{"formula": "ZnV2O6", "sg": "C2", "case": "Te substituting for V, 1 in 8", "xc": "mTASK", "calculated maximum bandgap in the neighbourhood of the Fermi energy [eV]": 2.169, "calculated E_LUMO − E_HOMO [eV]": 0.508, "lab value": "undoped ZnV2O6 (C2/m): band gap 2.09 eV (powder, diffuse reflectance)"}
{"formula": "MgCd2Zn4Te7", "sg": "R3m, no. 160", "case": "O_i^0, 42-atom supercell", "xc": "optB88-vdW", "calculated maximum bandgap in the neighbourhood of the Fermi energy [eV]": 0.776, "calculated E_LUMO − E_HOMO [eV]": 0.776}
{"formula": "NaMgCuF6", "sg": "P312, no. 149", "case": "Cu_i^0, 27-atom supercell", "xc": "HSE06", "remark": "doubtful", "calculated maximum bandgap in the neighbourhood of the Fermi energy [eV]": 3.141}
{"formula": "Zr3SiO8", "sg": "I-42m, no. 121", "case": "V_Zr^0 (8-fold site), 24-atom supercell", "xc": "HSE06", "calculated maximum bandgap in the neighbourhood of the Fermi energy [eV]": 3.871, "calculated E_LUMO − E_HOMO [eV]": 0.000, "net spin magnetic moment per cell [μB]": 2, "maximum spin magnetic moment on a single atom [μB]": 0.418}